Simulation summary

tellurium (R-3), (10-11) face, terminated by Te over Te, Te, Te and Te, from the bulk band edges | r²SCAN+rVV10 | electron affinity 4.30 eV [measured: Te (P3121): electron affinity 4.6 eV]
DyPtSb (F-43m), (100) surface, ending in Pt over DySb, from the bulk band edges | DFT-r2SCAN (remark: 4f levels left out) | electron affinity 3.78 eV
melilite-type MgBa2Ge2O7, (101) face, terminated by O (out of GeO) over Ba, 2 O, Ge (out of GeO) and MgO, from the bulk band edges | DFT-HSE06 | electron affinity 1.37 eV
MgV2O10P2 (P21/c), (010) face, terminated by a half layer of O over V, from the bulk band edges | DFT-HSE06 | electron affinity 3.63 eV
W4Gd2O15 (P21/c), (011) face, terminated by O over 2 O, from the bulk band edges | DFT-HSE06 | electron affinity 3.46 eV
layered lithium niobite, (0001) face, terminated by a half layer of Li over O, from the bulk band edges | DFT-HSE06 (remark: The ionisation energy lies outside the usual range, so it may be wrong) | electron affinity -0.98 eV
monoclinic iron orthoniobate (P2/c), (011) face, terminated by O over Fe, from the bulk band edges | r²SCAN+U | electron affinity 4.20 eV
NbCuF6 (Fm-3m), (100) face, terminated by F over CuNbF4, from the bulk band edges | DFT-HSE06 | electron affinity 4.30 eV
CdZn3Se4 (P-4m2), (001) surface, ending in half a plane of Zn over Se, Zn, Se and Cd, from the bulk band edges | DFT-HSE06 | electron affinity 3.89 eV
PdNa2O3 (C2/m), (10-1) face, terminated by O over Na2PdO, from the bulk band edges | DFT-HSE06 | electron affinity 3.01 eV
TmBi2O4Br (P4/mmm), (102) surface, ending in O over O and Bi, from the bulk band edges | DFT-r2SCAN (remark: 4f levels left out) | electron affinity 4.06 eV
AlGaCu2Te4 (I-42m), (101) face, terminated by a half layer of Ga over Te, from the bulk band edges | r²SCAN+rVV10 | electron affinity 4.62 eV
SnGa2NiO6 (R3), (11-20) face, terminated by O over O, O and NiGa2Sn, from the bulk band edges | DFT-HSE06 | electron affinity 4.94 eV
CuAu-ordered copper indium sulfide, (112) face, terminated by S over CuIn, from the bulk band edges | DFT-r2SCAN | electron affinity 4.83 eV [measured: CuInS2 (chalcopyrite, I-42d): electron affinity 4.04 eV]
Ga2AuCuO4 (P-6m2), (10-10) face, terminated by CuO2 over 2 Ga, from the bulk band edges | DFT-r2SCAN | electron affinity 4.43 eV
Mn2Ca3O7 (Cmc21), (110) face, terminated by O (out of CaO) over Ca (out of CaO) and O, from the bulk band edges | DFT-HSE06 | electron affinity 4.18 eV
olivine-type YNaGeO4, (101) face, terminated by a half layer of Na over 3 O, from the bulk band edges | DFT-r2SCAN | electron affinity 1.06 eV
WSr2O5 (Pnma), (101) face, terminated by 2 O over Sr, from the bulk band edges | DFT-HSE06 | electron affinity 1.87 eV
clinopyroxene magnesium metagermanate (C2/c), (110) face, terminated by O over Mg, from the bulk band edges | DFT-HSE06 | electron affinity 3.59 eV
RbSbBrF3 (P-1), (010) face, terminated by F over Rb, from the bulk band edges | DFT-HSE06 | electron affinity 2.16 eV
Sn2MgF6 (P21/c), (010) face, terminated by F over F and SnF, from the bulk band edges | DFT-r2SCAN | electron affinity 2.59 eV
potassium hydroxide (P21/c), (001) face, terminated by H over O, from the bulk band edges | DFT-r2SCAN | electron affinity 0.06 eV
rock-salt NaCl (Fm-3m), (210) face, terminated by a half layer of NaCl over NaCl, from the bulk band edges | DFT-HSE06 | electron affinity 1.07 eV [measured: NaCl (Fm-3m): electron affinity 0.8 eV (published photoelectric threshold minus luminescence-excitation gap)]
Rb2AgS3C3N3 (P21/c), (010) face, terminated by Rb over N, from the bulk band edges | DFT-HSE06 | electron affinity 0.94 eV